Simulation summary

Formula  Space group  System  observed  Functional  Remark  Result
antifluorite dilithium sulfide(110) surface  Fm-3m  8.1 Å thick layer  -  r²SCAN  -  ionisation energy 5.61 eV
BiSc3Se2Te3S  -  nanosheet  -  revTPSS  doubtful  electron affinity (EA) 5.03 eV
Ga3PAs2  P3m1  (11-20) surface, 7.9 Å film  -  GGA-PBE  -  electron affinity (EA) 3.94 eV
BSbO4  I-4  (100) surface, 9.6 Å film  -  GGA-PBEsol  -  electron affinity (EA) 4.20 eV
orthorhombic indium(II) sulfide  Pnnm  -  volume = 23.29 Å³/atom (diffraction)  r²SCAN  -  volume per atom 24.9 Å³/atom
tetragonal ordered PbTe0.5S0.5  P4/mmm  -  -  r²SCAN  -  volume per atom 31.1 Å³/atom
orthorhombic tridymite (silicon(IV) oxide)  C2221  (110) surface, 4.4 Å thick layer  bulk SiO2 (P42/mnm): optical gap = 8.75 eV (single crystal, 290 K, optical absorption threshold)  DFT-LDA  -  calculated lowest direct bandgap 5.746 eV
trigonal MnVCS  P3m1  -  -  GGA-PBEsol  -  N(E) within ~0.4 eV of EF 0.739 states/eV per atom; electron spin polarization in an energy window around EF 8.64 %; maximum site-projected spin moment 1.908 μ_B
MoSTe  -  neutral tellurium-site vacancy in a sheet, with +1% equibiaxial in-plane strain applied to a 36-atom cell  -  GGA-PBE  doubtful  ionisation energy 4.40 eV
cubic rubidium fluoride  Fm-3m  -  formation enthalpy = -131 kcal/mol (rock salt)  DFT-LDA  -  formation energy -2.85 eV per atom
4Hc-tantalum(IV) selenide  -  -  -  rev-vdW-DF2  doubtful  N(E) within ~0.4 eV of EF 0.655 states/eV per atom
ZrSnSi2SO7  Cm  -  -  SCAN  doubtful: it includes the strain energy of another functional's geometry  excess enthalpy over a mechanical mixture of Cm Zr2Si2SO7 and Cm Sn2Si2SO7 -24.71 meV/atom
triclinic Ge2Si  P-1  neutral silicon-site vacancy (next to 4 Ge), 24 atoms per supercell  -  r²SCAN  -  mean outward NN displacement Δr around the defect -0.125 angstrom; maximum atomic displacement in the host lattice 0.352 angstrom
hexagonal ordered GaSe0.5S0.5  P-6m2  cadmium-on-gallium substitution (next to 1 Ga and 3 Se), site fraction 1/16  -  DFT-LDA  doubtful  total spin moment per cell 0.013 μ_B; maximum site-projected spin moment 0.001 μ_B
AlCu  P-6m2  (11-20) surface, 8.4 Å film  -  GGA-PBEsol  -  WF 4.19 eV
rhombohedral AuGaTe2(11-20) surface  R3m  6.8 Å thick layer  -  GGA-PBE  -  electron affinity (EA) 4.55 eV